Computed values

HSE06+D3(BJ) run on MgZn₃S₂Se₂ (Pm), under +3.6% shear between [001] and [100] finished: calculated Eg (direct) = 2.712 eV
LDA+U run on WMoO₆, two-dimensional structure, +2.4% in-plane biaxial strain (remark: doubtful) finished: valence band maximum below the vacuum level = 8.22 eV
GLLB-SC run on wurtzite gallium phosphide finished: calculated Eg (direct) = 2.264 eV; vs experiment: GaP (P63mc): band gap = 2.19 eV (nanostructure, film, 10 K, photoluminescence excitation)
PBEsol run on Co₃Ni₃P₂As₄ (Cm) finished: calculated band-gap energy = 0.00 eV
PBE run on Sn2CSi (Pmm2) finished: volume = 21.4 Å³/atom
PBEsol run on MgCd₃Zn₂S₆ (P3m1) finished: Debye temperature (elastic) = 263.4 K
GW (G₀W₀@PBE) run on antifluorite sodium selenide finished: calculated band-gap energy = 3.55 eV
GW (G₀W₀@PBE) run on CaCd2P2 (P-3m1), at 1.5 GPa finished: calculated band-gap energy = 1.52 eV; vs experiment: CaCd2P2 (P-3m1) at ambient pressure: band gap = 1.58 eV (powder, photoluminescence)
PET-MAD-S 1.6 (machine-learned potential) run on GeSi5N8 (Pm), -3% biaxial strain in the (001) plane finished: E_strain = 27.83 meV atom⁻¹, average in-plane normal stress (+ tensile, − compressive) = -14.45 GPa
PET-OMat-S (machine-learned potential) run on MnFeCoNi₅ (Pmm2) (remark: without LO-TO splitting) finished: highest optical phonon frequency at Γ = 282 cm⁻¹
PBE run on LuNiCuAs (I4₁/amd) finished: ΔEf = -0.58 eV/atom
WC run on VTaCSi (R3m), P = 10 GPa finished: density of states N(E) averaged over approximately EF ± 0.2 eV = 0.907 states/eV per atom, mean Fermi speed = 3.412 10⁵ m/s
PBE+D3(BJ) run on Re3S4Cl (P-1) finished: directionally averaged hole effective mass (harmonic mean) = 0.734 m_e
MACE-MPA-0 (machine-learned potential) run on LaPbAlHfO6 (F-43m) finished: volume = 12.6 Å³/atom
HSE06@PBE run on K₄NaCl₅ (C2/m) finished: calculated band-gap energy = 6.29 eV
PBEsol run on LaB6 (Pm-3m), +0.75% uniaxial strain along [001] finished: density of states N(E) averaged over approximately EF ± 0.2 eV = 0.127 states/eV per atom, E_strain = 0.843 meV atom⁻¹, σ_uniaxial (tensile > 0) = 3.565 GPa